First-principles data

ferberite (FeWO4) in P2/c | r²SCAN+U | formation energy -2.04 eV atom⁻¹; vs lab value: formation enthalpy = -1155 kJ/mol (powder, 298.15 K)
tetragonal Na2BaTa2O7 in I4/mmm | r²SCAN | formation energy -2.94 eV atom⁻¹
monoclinic Zr2AlGe in P2_1/m | r²SCAN | formation energy -0.77 eV atom⁻¹
cubic Zr2Co in Fd-3m | r²SCAN | formation energy -0.10 eV atom⁻¹; vs lab value: Zr2Co (I4/mcm): formation enthalpy = -79.3 kJ/mol, or -0.274 eV per atom (by direct synthesis calorimetry)
rhombohedral TiNbPSe in R3m, spin-paired calculation | r²SCAN | formation energy -0.98 eV atom⁻¹
tetragonal HfW2 in I4/mmm | r²SCAN | formation energy 0.03 eV atom⁻¹
Sc3Zr2N5 in C2/m | r²SCAN | formation energy -2.12 eV atom⁻¹
monoclinic Li5YS4 in P2/m | r²SCANh | formation energy -1.77 eV atom⁻¹
hexagonal Y4GeN3 in P6_3/mmc | r²SCAN | formation energy -1.64 eV atom⁻¹
Ga3Nb12SbO36 in Cm | r²SCANh | formation energy -2.63 eV atom⁻¹
Ba3O in R-3 | r²SCAN | formation energy -1.25 eV atom⁻¹
orthorhombic Zr3AlN in Cmcm | r²SCAN | formation energy -1.09 eV atom⁻¹
monoclinic Ca2GaGeN in P2_1/m | r²SCAN | formation energy -0.85 eV atom⁻¹
monoclinic Na3GaS3 in P2_1/c | r²SCAN | formation energy -1.23 eV atom⁻¹
B1 columbium carbide, spin-paired calculation | r²SCAN+rVV10 | formation energy -0.67 eV atom⁻¹; vs lab value: NbC (fcc, Fm-3m): formation enthalpy = -139.8 kJ/mol (298 K)
tetragonal Ru3Si in P4/mmm | PBEsol | formation energy -0.27 eV atom⁻¹